Calculated properties

YSc2Si4 in Immm by r2SCAN meta-GGA -> volume 18.4 Å³/atom
BaCrTeO6 in C2 by r2SCAN meta-GGA -> volume 14.8 Å³/atom
rock-salt SnSe in Fm-3m by r2SCAN meta-GGA -> volume 27.2 Å³/atom; vs measured: volume = 27.27 Å³/atom (diffraction)
terbium thorium carbide TbThC in R3m by r2SCAN+D4 -> volume 23.9 Å³/atom
titanium silicide Ti3Si in P63/mmc by r2SCAN meta-GGA -> volume 15.4 Å³/atom
ZnSc2Se4 spinel by r2SCAN meta-GGA -> volume 23.8 Å³/atom
V54C in P4/mmm, no spin by r2SCAN meta-GGA -> volume 13.2 Å³/atom
intermetallic Ta2AuAl3 in P63/mmc by r2SCAN meta-GGA -> volume 15.8 Å³/atom
scandium titanium nitride ScTi2N3 in P-3m1 by DFT (PBEsol) -> volume 9.8 Å³/atom
marcasite-type RuP2 in Pnnm by r2SCAN meta-GGA -> volume 14.6 Å³/atom; vs measured: volume = 14.42 Å³/atom (diffraction)
scandium aluminum boride ScAl2B6 in P6/mmm by r2SCAN+rVV10 -> volume 8.9 Å³/atom
LaScTeO6 in P-31c by r2SCAN meta-GGA -> volume 14.1 Å³/atom